Calculated properties

InGaAl8Sb10 (Cm) was studied in PBE+D3(BJ), where its hole mass (harmonic mean over directions) equals 0.136 m_e.

HfSiO4 (P21) (-2% biaxial strain in the (001) plane) was studied in B3LYP+D3(BJ), where its computed smallest direct gap equals 6.590 eV.

Ge3N4 (I-43d) was studied in DFT-PBEsol, where its energy of formation equals -0.18 eV per atom. Experimentally, Ge3N4 (phase not stated) has a formation enthalpy of -15.1 kcal/mol (298 K).

Within DFT-r2SCAN, Al2PAs (R3m) is found to have a mean electron mass of 0.33 electron masses.

Within DFT (LDA), Zr2S3Se (P3m1) (remark: doubtful: the gap is so narrow that the bands may be inverted) is found to have a hole mass (harmonic mean over directions) of 0.279 m_e.

CsCrP2Se7 (C2) was studied in DFT-PBEsol, where its hole mass (harmonic mean over directions) equals 3.741 m_e and its largest spin moment on one atom equals 3.281 μB.

Ti3C2Si MAX phase was studied in PET-MAD-S 1.6 (machine-learned potential), where its volume equals 12.1 Å³ per atom. When it is measured, the volume is 12.06 Å³/atom (diffraction).

SnTi2O6 (C222) was studied in DFT-PBE, where its density equals 2.677 g/cm³, its mean distance to the nearest neighbour equals 1.832 Å, its lattice constant a equals 5.786 Å, its lattice constant b equals 10.32 Å, its lattice constant c equals 6.448 Å and its mean distance from the Sn site to its 4 nearest neighbours equals 1.953 Å.

AgPO3 (R3m) was studied in rev-vdW-DF2, where its volume equals 13.7 Å³ per atom. Experiment gives AgPO3 (P21/c) a volume of 13.24 Å³/atom (293 K, diffraction).

Within DFT-PBE, SiZrCN (P4/mmm) is found to have a density of states within about 0.2 eV of the Fermi level of 0.164 states/eV per atom, a mean Fermi velocity of 10.74 10⁵ m/s, a shear modulus (Hill average) of 149.8 GPa, a Young's modulus (Hill average) of 362.1 GPa, an elastic constant C11 of 576.0 GPa and an elastic constant C12 of 62.71 GPa.

Within SevenNet-0 (machine-learned potential), SrNiMnAs2 (I-4m2) is found to have an elastic constant C44 of 24.66 GPa, a Poisson's ratio (Hill average) of 0.313, a longitudinal speed of sound in a polycrystal of 3.694 km/s, a transverse speed of sound in a polycrystal of 1.927 km/s and an elastic Debye temperature of 239.8 K.

Within DFT-PBEsol, HfZrSi2O8 (Pm) (remark: doubtful) is found to have a hole mass (harmonic mean over directions) of 3.927 m_e.

A 2D sheet of Sb2STe2 (+1.2% in-plane biaxial strain) was studied in DFT-r2SCAN, where its ionization potential equals 5.51 eV.

In2Ga3AlP6 (P3m1) was studied in GFN1-xTB (tight binding), where its lowest optical phonon at the zone centre (negative if imaginary) equals 35.04 cm⁻¹.

In4BSb5 (R3m) was studied in vdW-DF, where its volume equals 35.3 Å³ per atom.

BaSrZr2O6 (Amm2) (ε_biax = +1.2% in the (001) plane) was studied in DFT-PBEsol, where its longest distance from Zr to its first shell of neighbours equals 2.126 Å and its strain normal to the (001) plane equals -0.920 %.

Within DFT-PBE, SnZrSe4 (I-4) (ε_biax = +1% in the (001) plane) is found to have a hole mass (harmonic mean over directions) of 0.956 m_e, an energy relative to the unstrained cell of -0.005 meV/atom and a mean in-plane stress, positive in tension of 0.071 GPa.

Ca3In2 (P4/mbm) was studied in AM05, where its volume equals 31.0 Å³ per atom.

LiMg14Hf (Amm2) was studied in DFT-PBEsol, where its energy of formation equals 0.05 eV per atom.

α-quartz SiO2 (P3_221) was studied in revPBE, where its volume equals 13.8 Å³ per atom. Experiment gives SiO2 (P3221) a volume of 12.54 Å³/atom (diffraction).

KSrFe4As4 (C2/m) was studied in rSCAN, where its density of states within about 0.2 eV of the Fermi level equals 0.766 states/eV per atom.

8H-SiC (uniaxially strained by -4.5% along [0001], zero transverse strain) was studied in DFT-r2SCAN, where its mean electron mass equals 0.38 electron masses. In experiments on unstrained SiC (phase not stated), the electron mass is 0.6 m_e (mean value).

Within r2SCAN+D3(BJ), ZrGeTe4 (Cmc21) (+1.5% shear strain between [100] and [001]) is found to have an energy relative to the unstrained cell of 0.462 meV/atom and a shear stress of 0.332 GPa.

Within PET-OMat-S (machine-learned potential), TiMoN2 (P-6) is found to have an elastic constant C44 of 140.0 GPa, a Poisson's ratio (Hill average) of 0.295, a longitudinal speed of sound in a polycrystal of 8.298 km/s, a transverse speed of sound in a polycrystal of 4.474 km/s and an elastic Debye temperature of 676.7 K.

Within DFT-PBEsol, a 2D sheet of SnSSe is found to have a lowest optical phonon at the zone centre (negative if imaginary) of -102.6 cm⁻¹.

GaAlN2 (Pm) (-2.4% biaxial strain in the (010) plane) was studied in DFT-PBEsol, where its mean electron mass equals 0.26 electron masses.

NbWO4 (Cmmm) (-1.5% uniaxial strain along [100]) was studied in DFT-PBEsol, where its density of states within about 0.2 eV of the Fermi level equals 0.470 states/eV per atom, its energy relative to the unstrained cell equals 4.945 meV/atom and its uniaxial stress, positive in tension equals -9.174 GPa.

YScInN3 (I4mm) was studied in revPBE (remark: doubtful), where its mean electron mass equals 0.32 electron masses.

Within LDA (VWN), Pd2Mg3 (P-3m1) is found to have a computed band gap of 0.00 eV.

Within PET-OMAD-S+D3(BJ) (machine-learned potential), TaNb3P4 (Cc) (Cc configuration, 38% heteroatomic pairs) is found to have a volume of 15.0 Å³ per atom.

Within DFT-PBEsol, Heusler MnNi2Ge (uniaxially strained by -3% along [001]) is found to have a density of 8.722 g/cm³, a mean distance to the nearest neighbour of 2.475 Å, a shortest distance from Ge to its first shell of neighbours of 2.475 Å, a longest distance from Ge to its first shell of neighbours of 2.475 Å and a mean transverse strain of 1.500 %.

Th5Sb3 (P6_3/mcm) (at 4 gigapascals) was studied in DFT-PBEsol, where its computed band gap equals 0.00 eV.